Calculations on fct PtCo with OFR2 (remark: not the ground state) yield a net spin moment of 0.00 μ_B/atom. In experiments on PtCo (P4/mmm), the net moment is 1.2 μB/atom.
Calculations on FeCo2Pt5 (Cmmm, no. 65) with SevenNet-0 (machine-learned potential) (remark: without LO-TO splitting) yield a highest Γ-point phonon frequency of 171 cm-1.
With DFT (LDA), we obtain for Cs2AgBiCl6 double perovskite (Fm-3m, no. 225) a computed minimum direct band gap of 2.646 eV.
Calculations on bilayer nickelate La3Ni2O6 (biaxial ε_∥ = -1.2%, (001) plane) with DFT-r2SCAN yield a lattice strain Δd/d_0 of the (001) planes of 0.804 %.
With mBEEF, we obtain for Zr5Ru4In (P4/mmm, no. 123) (uniaxial strain ∥ [100]: +1.2%) (remark: doubtful) an electronic DOS in a window of about ±0.2 eV centered on the Fermi energy of 0.312 states/eV per atom.
With DFT-PBEsol, we obtain for Sc6TeSe (Amm2, no. 38) (biaxial ε_∥ = +2%, (001) plane) a volume per atom of 22.2 Å³ per atom.
Calculations on ZrNi2Sb2 (I4/mmm, no. 139) with PET-OMat-S (machine-learned potential) yield an elastic constant C44 of 17.55 GPa, a Hill-averaged Poisson ratio of 0.400, a longitudinal acoustic velocity (polycrystalline average) of 4.271 km/s, a S-wave velocity of the polycrystalline material of 1.744 km/s and an elastic Debye temperature θ_D of 223.2 K.
With MACE-MPA-0 (machine-learned potential), we obtain for CsRb2ReO4 (I-42m, no. 121) a G_VRH of 9.41 GPa, a Young's modulus (Voigt–Reuss–Hill average) of 25.69 GPa, an elastic constant C11 of 67.44 GPa, an elastic constant C12 of 30.90 GPa, an elastic constant C13 of 19.99 GPa and an elastic constant C33 of 32.96 GPa.
Calculations on SrNiGa3 (I4mm) with PET-OMat-S (machine-learned potential) yield an elastic constant C44 of 30.90 GPa, a Hill-averaged Poisson ratio of 0.306, a longitudinal acoustic velocity (polycrystalline average) of 4.040 km/s, a S-wave velocity of the polycrystalline material of 2.135 km/s and an elastic Debye temperature θ_D of 263.1 K.
With DFT-PBEsol, we obtain for SrCaNI (R3m) a computed band gap E_g of 2.08 eV.
Calculations on GeI4 (I-42m, no. 121) (P = 6 GPa) with PBEsol+D3 yield a volume per atom of 30.7 Å³ per atom. In experiments on GeI4 (Pa-3) at ambient pressure, the volume is 42.02 Å³/atom (diffraction).
Calculations on BaZrGeO5 (C2/c, no. 15) with DFT-PBEsol yield an E_onset (α = 10 μm⁻¹) of 4.713 eV, an optical reflectivity at a wavelength of 589 nm of 12.61 %, an index of refraction n for 589 nm light of 2.101, an absorption index k at 589 nm of 0.000, an index of refraction n for 193 nm light of 1.868 and an absorption index k at 193 nm of 1.013.